PBEsol+DMFT gives CsVS2 (space group C2/c, #15) a largest long-lived d-shell local moment in the paramagnetic state of 0.775 Bohr magnetons, a largest unscreened (instantaneous) d-shell local moment of 1.843 Bohr magnetons and a quasiparticle mass renormalization of 1.961.

RS-DDH gives wurtzite AlAs (space group P6_3mc, #186) (uniaxially strained by +2.4% along [0001], zero transverse strain) a theoretical bandgap energy of 2.16 eV. In the lab, unstrained AlAs (F-43m) shows a band gap of 2.16 eV.